Formula	Space group	System	Method	Remark	Average volume per atom [Å³/atom]	measured
BCo	Pnma, No. 62	-	DFT (PBEsol)	-	7.5	volume = 7.86 Å³/atom (diffraction)
KNiO<sub>9</sub>P<sub>3</sub>	R3, No. 146	biaxially strained by +0.75% in the (11-20) plane	DFT (PBE)	-	15.4	unstrained KNiO9P3 (R3): volume = 14.58 Å³/atom (diffraction)
Cd<sub>2</sub>I<sub>3</sub>P<sub>3</sub>Si<sub>2</sub>	Cm, No. 8	pressurized to 4 GPa	DFT-LDA	-	21.4	-
WPb2	P6222	-	EAM (force field)	doubtful: it relaxed to a cell whose proportions differ from the given one's by over 8%	25.9	-
Al<sub>2</sub>MnO<sub>4</sub> spinel	-	-	r2SCAN meta-GGA	-	9.9	-
C<sub>3</sub>Nb<sub>2</sub>Ta	Immm, No. 71	biaxially strained by +1% in the (001) plane	DFT (PBEsol)	-	11.2	-
NbO<sub>5</sub>Ta	Pm, No. 6	[001] axis strained uniaxially by -1%	PET-OMat-S (machine-learned potential)	-	14.2	-
CrMoO<sub>6</sub>	P4mm, No. 99	-	DFT (PBEsol)	-	13.4	-
TiAuCu2	P4/mmm	-	PET-OMat-S (machine-learned potential)	-	14.6	-
AlB3N2P2	P3m1	at 1.5 GPa	GFN1-xTB (tight binding)	-	10.0	-
orthorhombic TiW2NbC4	Pmm2, orthorhombic	5 GPa	LAK	-	10.9	-
ScCl2	Fm-3m	-	r2SCAN meta-GGA	-	21.4	-
HfO<sub>3</sub>Pb	P4mm, No. 99	-	DFT-LDA	-	13.8	HfO3Pb (Pbam): volume = 14.12 Å³/atom (diffraction)
BiSbSe<sub>4</sub>Tl<sub>2</sub>	C2/m, No. 12	biaxially strained by -2% in the (010) plane	CHGNet 0.3.0 (machine-learned potential)	-	29.9	-
GaIn<sub>3</sub>O<sub>6</sub>	R32, No. 155	R32 site ordering, fraction of unlike pairs = 50%	SevenNet-l3i5 (machine-learned potential)	-	12.5	-
Ge4SnC3	P3m1	+1.5% biaxial strain in the (0001) plane	DFT-LDA	-	15.4	-